Calculated properties

orthorhombic NaCa2Br5 (Cmcm, #63) | DFT-HSE06 | theoretical smallest direct band-gap energy Eg,dir: 5.51 eV | theoretical band gap in the presence of spin-orbit coupling: 5.44 eV | mass density: 2.87 g/cm3 | formation energy with respect to competing phases: 31 meV atom⁻¹
monoclinic LaInSb2 (110) surface (P2_1/m, #11) | r²SCAN+rVV10 | work function: 3.75 eV
cubic BaTiO3 (211) surface, another cut | DFT-r2SCAN (remark: may be polar) | surface energy: 2.18 J/m2
PrRhO3 (Pnma), temperature: 300 | r²SCAN+rVV10 | r2SCAN BTE lattice thermal conductivity along c at 300 K: 7.82 W/(m K)
trigonal ZrTaAsS (P3m1, #156) | r²SCAN+rVV10 | net magnetic moment μ: 0.00 μB/atom
B3 BeTe | DFT-PBEsol | rigidity modulus: 41 GPa | E-modulus: 100 GPa
rhombohedral InAlO3 (R-3, #148) | G0W0@r²SCAN | hole complexity factor (G0W0): 6.7 | hole mass mh at the G_0W_0 level (min. over directions): 1.64 m0 | maximum directional hole effective mass (G₀W₀): 2.90 m0 | assured G₀W₀ valence-band complexity factor: 6.7 | assured G0W0 hole DOS effective mass: 8.20 m0
A15 Mo3Ge (310) surface | DFT-r2SCAN | work function: 4.35 eV
monoclinic LiNiO2 (C2/m, #12), temperature: 300 | Boltzmann equation in the hybrid HSE06 (remark: without scattering by spins) | average lattice thermal conductivity at 300 K (HSE06): 14.1 W/(m K) | phonon thermal conductivity κph in the direction where it is lowest, from the Boltzmann equation with HSE06 at 300 K: 5.28 W/(m K) | κL,max/κL,min at 300 K (HSE06, BTE): 4.71
orthorhombic Zn2Pt2SnO8 (Cmc2_1, #36) | DFT-r2SCAN | highest principal lattice thermal conductivity (LTC) at 300 K from an r2SCAN phonon BTE calculation: 14.86 W/(m K)
orthorhombic ZrTa2C3 (Immm, #71) | r²SCAN with the coupling to phonons | electronic heat capacity coefficient γel (r2SCAN functional): 6.73 mJ/(mol K²)
monoclinic Ti3SnO8 (Pm, #6) | B3LYP | theoretical band gap: 4.35 eV
rhombohedral MgMnTi2O6 (R3, #146) | r²SCAN+U | ΔEf: -3.04 eV/atom
AgBi5S8 (C2/m), temperature: 600, bands: hse06, carriers: holes, doping: 19 | perturbation theory (r²SCAN) | clamped-ion permittivity ε∞ used for AMSET transport calculations: 12.2
rhombohedral Sc3Hf4Ir4Pt3Sb7 (R3m, #160) | DFT-r2SCAN | ΔEf: -1.15 eV/atom
monoclinic SrLa2Nb2WO12 (C2/c, #15) | DFT-r2SCAN | net magnetic moment μ: 0.00 μB/atom
orthorhombic Sr2TiO3 (Immm, #71) | DFT-r2SCAN | bulk modulus K: 105 GPa
tetragonal Lu2MgFe2H12 (P-4m2, #115), temperature: 300 | Boltzmann equation in PET-MAD, on a structure that the potential relaxed and DFT didn't | fractional contribution of the wave-like channel to κph at T = 300 K from the BTE using a machine-learning potential (MLP): 4.00 % | 4-phonon scattering normalised by total scattering for heat-transporting modes at 300 K (phonon Boltzmann equation, MLFF): 6.0 % | phonon mean free path at 50% cumulative lattice thermal conductivity at 300 K (BTE, machine-learning potential): 46.0 nm | aa component of the lattice thermal conductivity tensor at 300 K (phonon Boltzmann equation, ML interatomic potential): 6.69 W/(m K) | phononic thermal conductivity κph parallel to the crystallographic b axis at 300 K from the BTE with a machine learning potential (MLP): 6.69 W/(m K) | MLIP-based BTE lattice thermal conductivity along c at 300 K: 5.19 W/(m K)
tetragonal Mo2Tc (I4/mmm, #139), no spin | DFT-r2SCAN | average volume per atom: 15.2 Å3/atom
cubic Ra2PbTiO6 (311) surface (Fm-3m, #225) | DFT-r2SCAN | surface energy: 1.11 J/m2
SrCu4Zn2 (P21/c), (10-1) surface | DFT-r2SCAN | work function: 3.40 eV
tetragonal Mg30CoTiO32 (P4/mmm, #123) | r²SCAN+U (remark: the magnetic order is undecided) | largest site-resolved magnetic moment: 1.84 μ_B | Js: 0.06 T | E(lowest non-FM order) − E(FM): 0.0 meV per magnetic atom
tetragonal Hg3ZnS4 (I-42m, #121), temperature: 300 | Boltzmann equation in r²SCAN+rVV10 | r2SCAN BTE lattice thermal conductivity at 300 K, averaged over x, y and z: 0.46 W/(m K) | lattice thermal conductivity along the least conductive direction at 300 K (BTE, r2SCAN): 0.40 W/(m K) | κph anisotropy ratio (max/min, 300 K, r2SCAN-BTE): 1.21 | mean relative phonon linewidth at 300 K (BTE, r2SCAN): 7.40 % | coherence fraction κC/(κP + κC) at 300 K from r2SCAN BTE calculations: 33.91 %
Au2GaAlO4 (P-3m1) | DFT-HSE06 | theoretical band gap: 1.35 eV
rhombohedral CaNi3O7 (R-3, #148) | r²SCAN+U | rigidity modulus: 50 GPa | E-modulus: 130 GPa
Al3Sb4 (R3m) | r²SCAN+rVV10 | net magnetic moment μ: 0.00 μB/atom
beta-GaAlO3 | G0W0 with spin-orbit coupling | theoretical band gap: 6.20 eV; vs measured: GaAlO3 (alloy, R-3c): band gap 6.45 eV (film, XPS energy-loss onset)
hexagonal CuCo2AuO4 (P-6m2, #187), temperature: 300 | r²SCAN+U | phonon thermal conductivity in the c direction at 300 K from the BTE with r2SCAN+U force constants: 34.84 W/(m K)
Tl2SrTe2 (R-3m), carriers: both | HSE06 with spin-orbit coupling where it matters, at 300 K | HSE06 electron DOS mass: 1.26 m0 | hole density-of-states effective mass (HSE06): 0.27 m0
zinc-blende CoN | r²SCAN+DMFT at 600 K | relative change in resistivity for a tenfold reduction in the assumed scattering rate: 80 %
monoclinic Mo2O4(P2O7) (Pc, #7) | r²SCAN+U | bulk modulus K: 58 GPa
monoclinic Mo7N8 (P2/m, #10) | DFT-r2SCAN | net magnetic moment μ: 0.00 μB/atom